Calculated properties

Task: estimate the PBEsol result for monoclinic Ga<sub>2</sub>NP (Cm, No. 8) (uniaxial [100] strain of -1%).
Answer: longest P–neighbour distance in the first coordination sphere 2.390 angstrom and average Poisson strain 0.247 %

Task: estimate the PBE+D3(BJ) result for monoclinic STeW (Pm, No. 6) (uniaxial [010] strain of -1%).
Answer: cell volume per atom 21.3 Å^3/atom

Q: What does PBEsol give for GeSi7 (Pm) (-1.2% uniaxial strain along [001])?
A: The lowest ω<sub>opt</sub>(Γ) (< 0 if imaginary) is 75.02 cm-1.

Task: estimate the PBEsol result for trigonal ruthenium nickel silicide RuNi<sub>2</sub>Si<sub>6</sub> (P-3m1, No. 164).
Answer: cell volume per atom 13.6 Å^3/atom

Task: estimate the HSE06@PBE result for hexagonal calcium gallium phosphide CaGa<sub>2</sub>P<sub>2</sub> (P6<sub>3</sub>/mmc, No. 194) ((0001) in-plane biaxial strain of +2.4%) (remark: doubtful: the step to a band edge, which was taken from another method's bands, may not hold here).
Answer: computed E<sub>gap</sub> 0.60 eV

Q: What does PBE give for hexagonal Ti-V compound TiV (P-6m2, No. 187) (remark: doubtful: it includes the strain energy of another functional's geometry)?
A: The formation energy is 0.21 eV atom⁻¹.

Task: estimate the r2SCAN+D4+SOC result for cubic mercury phosphide Hg<sub>3</sub>P<sub>2</sub> (Ia-3, No. 206).
Answer: near-Fermi-level density of states (DOS, window half-width ≈ 0.4 eV) 0.107 states/eV per atom

Q: What does PBEsol give for zincblende OZn ([001]–[110] shear strain: +1.8%) (remark: without LO-TO splitting)?
A: The highest Γ-point phonon frequency is 387 cm-1.
Measurements on OZn (P63mc) find a highest zone-centre phonon of 552 cm⁻¹ (the silent B1 mode, at 10 K, by inelastic neutron scattering, on a single crystal).

Task: estimate the PBEsol result for monoclinic La-Pd-Zn-Sn compound La<sub>2</sub>Pd<sub>2</sub>ZnSn (Pc, No. 7) ((100) in-plane biaxial strain of +2.4%).
Answer: a-axis length 5.621 angstrom, b-axis length 6.006 angstrom, length of lattice vector c 8.814 angstrom, density ρ 8.183 g/cm³, average distance from each atom to its closest neighbor 2.728 angstrom and shortest La nearest-neighbour distance 3.019 angstrom

Q: What does GW (G0W0@PBE) give for tetragonal K<sub>2</sub>NbO<sub>6</sub>Sb (P4/mmm, No. 123)?
A: The computed E<sub>gap</sub> is 1.88 eV.

Task: estimate the PBE result for tetragonal iridium nickel indium carbide Ir<sub>5</sub>NiIn<sub>2</sub>C<sub>2</sub> (P4/mbm, No. 127).
Answer: magnetic moment 0.00 Bohr magnetons per atom

Task: estimate the PBE result for trigonal cadmium mercury zinc sulfide CdHgZn<sub>2</sub>S<sub>4</sub> (P3m1, No. 156).
Answer: computed minimum direct band gap 0.674 eV

Task: estimate the MACE-MPA-0+D3(BJ) (machine-learned potential) result for orthorhombic scandium tantalum oxide ScTaO<sub>4</sub> (Cmc2<sub>1</sub>, No. 36).
Answer: cell volume per atom 12.8 Å^3/atom

Q: What does PBEsol give for monoclinic titanium niobium nitride TiNb<sub>2</sub>N<sub>3</sub> (C2/m, No. 12)?
A: The compression modulus is 323 GPa.

Task: estimate the PET-OMAD-S (machine-learned potential) result for LaPd2Sb2 (P4/nmm) (+3.38% shear strain between [110] and [001]) (remark: doubtful: the cells may differ in a second way, such as a distortion that only some of them made, so their differences needn't come from the stated change).
Answer: elastic strain energy 0.142 meV per atom and shearing stress 0.655 GPa

Q: What does PET-OMat-S (machine-learned potential) give for hexagonal close-packed Pd?
A: The compression modulus is 159 GPa.
As measured, Pd (fcc, Fm-3m) has a bulk modulus of 181 GPa.